Computed values

| Crystal | Space group | Theory | Calculated band gap [eV] | experiment |
|---|---|---|---|---|
| cubic BaZrO₃ | Pm3̄m, #221 | r²SCANh | 4.6 | band gap 4.93 eV (powder, diffuse reflectance) |